A substitutional P impurity at the O site (3-fold site) in Zr$_{3}$GeO$_{8}$ in Fmm2 (1 out of 16) was studied in HSE12, where its computed widest band gap in the vicinity of the Fermi level equals 2.027 eV, its computed energy gap between occupied and unoccupied states equals 2.027 eV, its total magnetization of the cell equals 1 μB and its maximum spin magnetic moment on a single atom equals 0.340 μB.

Within HSE, a neutral missing Al atom in AlCa$_{2}$GeP in P2$_{1}$/m (30 atoms per supercell) is found to have a computed widest band gap in the vicinity of the Fermi level of 0.402 eV and a computed energy gap between occupied and unoccupied states of 0.000 eV.

Within r²SCAN, Cs4HF3 in Pm-3m is found to have a computed widest band gap in the vicinity of the Fermi level of 3.177 eV and a computed energy gap between occupied and unoccupied states of 3.177 eV.

A substitutional Si impurity at the P site (site 1 of 6) in GaIn$_{2}$P$_{3}$ in Cm (dopant: Si, 8.33%) was studied in HSE, where its computed widest band gap in the vicinity of the Fermi level equals 1.374 eV and its computed energy gap between occupied and unoccupied states equals 0.000 eV.

Within HSE, MgCuAs in Pnma is found to have a computed widest band gap in the vicinity of the Fermi level of 0.476 eV and a computed energy gap between occupied and unoccupied states of 0.476 eV.

Within HSE, wolframite-type indium vanadate is found to have a computed widest band gap in the vicinity of the Fermi level of 3.126 eV and a computed energy gap between occupied and unoccupied states of 3.126 eV.

Within DSH, Rb3CoH6 in Fm-3m is found to have a computed widest band gap in the vicinity of the Fermi level of 6.847 eV and a computed energy gap between occupied and unoccupied states of 6.847 eV.

ordered CdS$_{0.6}$Se$_{0.4}$ in C2 was studied in HLE17, where its computed widest band gap in the vicinity of the Fermi level equals 1.836 eV and its computed energy gap between occupied and unoccupied states equals 1.836 eV.

A substitutional Si impurity at the B site in LiBC$_{4}$N$_{4}$ (lithium tetracyanoborate) in P$\bar{4}$3m (1 out of 4) was studied in HSE, where its computed widest band gap in the vicinity of the Fermi level equals 6.421 eV, its computed energy gap between occupied and unoccupied states equals 0.308 eV, its total magnetization of the cell equals 1 μB and its maximum spin magnetic moment on a single atom equals 0.074 μB.

A substitutional Br impurity at the Cl site in teepleite (Na$_{2}$H$_{4}$BO$_{4}$Cl) (1 out of 4) was studied in r²SCAN-L, where its computed widest band gap in the vicinity of the Fermi level equals 5.073 eV and its computed energy gap between occupied and unoccupied states equals 5.073 eV.

Within HSE, a neutral Na-on-Fe antisite in NaAcFeH6 in P3m1 (54-atom cell) (remark: doubtful) is found to have a computed widest band gap in the vicinity of the Fermi level of 2.045 eV and a computed energy gap between occupied and unoccupied states of 2.045 eV.

Mn$_{3}$Cs$_{2}$Te$_{4}$ in Ibam was studied in PBE0 (remark: not the ground state), where its computed widest band gap in the vicinity of the Fermi level equals 2.722 eV, its computed energy gap between occupied and unoccupied states equals 2.722 eV and its maximum spin magnetic moment on a single atom equals 4.665 μB.

In experiments on undoped VBiMnO5 (P-1), the band gap is 1.8 eV (powder, diffuse reflectance). Within HSE, a substitutional Ag impurity at the Mn site in VBiMnO$_{5}$ in P1 (1 out of 4) is found to have a computed widest band gap in the vicinity of the Fermi level of 2.532 eV, a computed energy gap between occupied and unoccupied states of 2.532 eV, a total magnetization of the cell of 4 μB and a maximum spin magnetic moment on a single atom of 4.376 μB.

Within r²SCANh, a neutral missing Mg atom in ordered K$_{0.5}$Na$_{0.5}$MgBi in P4mm (24 atoms per supercell) is found to have a computed widest band gap in the vicinity of the Fermi level of 0.511 eV and a computed energy gap between occupied and unoccupied states of 0.000 eV.

A substitutional Hg impurity at the Au site in AuCsNH$_{3}$ in C2/c (1 out of 8) was studied in GGA-PBEsol (remark: doubtful), where its computed widest band gap in the vicinity of the Fermi level equals 0.244 eV.

Within r²SCAN, CrPSe$_{4}$ in P$\bar{1}$ is found to have a computed widest band gap in the vicinity of the Fermi level of 0.795 eV and a computed energy gap between occupied and unoccupied states of 0.795 eV.

Measurements on LaNbO4 (C2/c) find an optical gap of 4.35 eV (from a fit that allows for excitons, at an unstated temperature, by diffuse reflectance, on a powder). A substitutional P impurity at the O site (site 2 of 2) in m-lanthanum niobate (1 out of 16) was studied in PBE0 (remark: doubtful), where its computed widest band gap in the vicinity of the Fermi level equals 2.326 eV.

Sn$_{2}$Pb$_{5}$S$_{5}$Se$_{2}$ in Cm was studied in r²SCAN, where its computed widest band gap in the vicinity of the Fermi level equals 0.291 eV and its computed energy gap between occupied and unoccupied states equals 0.291 eV.

Within B3PW91, RuBaSbO$_{6}$ in P312 is found to have a computed widest band gap in the vicinity of the Fermi level of 2.107 eV, a computed energy gap between occupied and unoccupied states of 2.107 eV and a maximum spin magnetic moment on a single atom of 2.093 μB.

Within HSE, a substitutional Cl impurity at the Se site (site 1 of 2) in Ca$_{5}$SrSe$_{6}$ in C2/m (1 out of 18) is found to have a computed widest band gap in the vicinity of the Fermi level of 3.029 eV and a computed energy gap between occupied and unoccupied states of 0.000 eV.

Measurements on undoped CaSnO3 (R-3) find a band gap of 4.4 eV (powder, optical absorption). A substitutional Ga impurity at the Sn site in ilmenite-type calcium stannate (1 out of 8) was studied in HSE, where its computed widest band gap in the vicinity of the Fermi level equals 4.090 eV, its computed energy gap between occupied and unoccupied states equals 0.565 eV, its total magnetization of the cell equals 1 μB and its maximum spin magnetic moment on a single atom equals 0.274 μB.

Al$_{7}$NAs$_{6}$ in R3 was studied in AK13, where its computed widest band gap in the vicinity of the Fermi level equals 2.401 eV and its computed energy gap between occupied and unoccupied states equals 2.401 eV.

Zn substituting for Cu in Ag3CuF8 in R-3m (1 in 4) was studied in HISS, where its computed widest band gap in the vicinity of the Fermi level equals 0.977 eV, its computed energy gap between occupied and unoccupied states equals 0.789 eV, its total magnetization of the cell equals 9 μB and its maximum spin magnetic moment on a single atom equals 0.816 μB.

Within GGA-PBEsol, neutral Cd on the Zn site (next to 4 S) in ordered Cd$_{0.5}$Zn$_{0.5}$S$_{0.75}$Se$_{0.25}$ in P3m1 (32 atoms per supercell) is found to have a computed widest band gap in the vicinity of the Fermi level of 1.144 eV and a computed energy gap between occupied and unoccupied states of 1.144 eV.

Experimentally, undoped Al2O3 (phase not stated) has a band gap of 8.8 eV (direct). A substitutional Cd impurity at the Al site in Al$_{2}$O$_{3}$ (alumina) in Pbcn (1 out of 16) was studied in B1WC, where its computed widest band gap in the vicinity of the Fermi level equals 5.128 eV, its computed energy gap between occupied and unoccupied states equals 0.893 eV, its total magnetization of the cell equals 1 μB and its maximum spin magnetic moment on a single atom equals 0.220 μB.

Within HSE, a substitutional S impurity at the Se site in CrSeI in P2$_{1}$/m (1 out of 8) is found to have a computed widest band gap in the vicinity of the Fermi level of 1.463 eV, a computed energy gap between occupied and unoccupied states of 1.463 eV, a total magnetization of the cell of 24 μB and a maximum spin magnetic moment on a single atom of 3.197 μB.

Experimentally, undoped CaMoO4 (tetragonal scheelite, I41/a) has a band gap of 4.5 eV (single crystal, optical absorption). Within optB86b-vdW, a substitutional Sc impurity at the Ca site in scheelite-type calcium molybdate in I4$_{1}$/a (1 out of 8) is found to have a computed widest band gap in the vicinity of the Fermi level of 3.097 eV and a computed energy gap between occupied and unoccupied states of 0.000 eV.

Zn8SSe7 in P1 was studied in r²SCAN+rVV10, where its computed widest band gap in the vicinity of the Fermi level equals 1.938 eV and its computed energy gap between occupied and unoccupied states equals 1.938 eV.

A substitutional Te impurity at the S site (site 2 of 3) in wurtzite-stannite MnCu$_{2}$SiS$_{4}$ (1 out of 16) was studied in PBE0-1/3, where its computed widest band gap in the vicinity of the Fermi level equals 3.764 eV, its computed energy gap between occupied and unoccupied states equals 3.764 eV, its total magnetization of the cell equals 20 μB and its maximum spin magnetic moment on a single atom equals 4.538 μB.

Sb substituting for Se in Te2Se in R3m (1 in 16) was studied in vdW-DF2, where its computed widest band gap in the vicinity of the Fermi level equals 0.371 eV and its computed energy gap between occupied and unoccupied states equals 0.000 eV.

Within HSE, Bi substituting for Sb in KLi2Sb in R3m (1 in 8) is found to have a computed widest band gap in the vicinity of the Fermi level of 0.895 eV and a computed energy gap between occupied and unoccupied states of 0.895 eV.

Within HSE, a substitutional In impurity at the Cd site (site 2 of 2) in Hg$_{4}$Cd$_{2}$MgTe$_{7}$ in P1 (1 out of 4) is found to have a computed widest band gap in the vicinity of the Fermi level of 0.540 eV and a computed energy gap between occupied and unoccupied states of 0.000 eV.